AgBiSr (space group P$\bar{6}$m2) / rSCAN / D(E) averaged from about 0.2 eV below to about 0.2 eV above E$_{F}$ 0.168 states/eV per atom / mean carrier speed at the Fermi energy 3.880 10⁵ m/s
hcp Ni (space group P63/mmc), +1.5% shear strain between [0001] and [1-100] / LAK / magnetic moment per atom 0.74 μ_B/atom; vs measured: unstrained Ni (Fm-3m): saturation moment per atom = 0.606 μB (at absolute zero)
Pb$_{7}$Se$_{3}$Te$_{4}$ (space group R$\bar{3}$m), uniaxial [0001] strain of +0.8% / GFN1-xTB (tight binding) / strain energy per atom 0.261 meV atom⁻¹ / uniaxial tensile stress (negative in compression) 0.384 GPa
HfPbS$_{3}$ (space group R$\bar{3}$), at the lattice parameters of BaHfS$_{3}$ / HSE06 / calculated minimum vertical band gap 2.583 eV / median of the optical transition energies 4.940 eV
In$_{2}$MgO$_{6}$Si (space group R$\bar{3}$), at the lattice parameters of MgY$_{2}$SiO$_{6}$ / PBEsol / θ$_{D}$ from elastic constants 575.1 K
CdMg$_{2}$Te$_{4}$Zn (space group C2) / HSE06 / volume 32.9 Å³/atom
BCuGeS$_{4}$ (space group I$\bar{4}$) / HSE06 / ΔE$_{f}$ -0.43 eV atom⁻¹
CoRbS$_{2}$ (space group R$\bar{3}$m) / PET-OMat-S (machine-learned potential) / lowest optical phonon frequency at Γ (imaginary shown as negative) 75.41 cm^-1
BrCl$_{4}$InK$_{4}$ (space group Cm), under biaxial strain of +1.2% in the (001) plane / r²SCAN (remark: doubtful) / m$_{e}$* 0.67 m_0
N$_{2}$Sc$_{4}$Se$_{3}$ (space group C2/m) / BEEF-vdW / calculated minimum vertical band gap 1.551 eV
C6H14Cl4CoN2 (space group P21/c) / r2SCAN+rVV10 / volume 10.4 Å³/atom; vs measured: volume = 10.79 Å³/atom (120 K, diffraction)
Br$_{4}$Cl$_{2}$In$_{2}$Pd (space group I4/mmm) / PET-OMAD-S (machine-learned potential) (remark: without LO-TO splitting) / highest Γ-point phonon frequency 340 cm^-1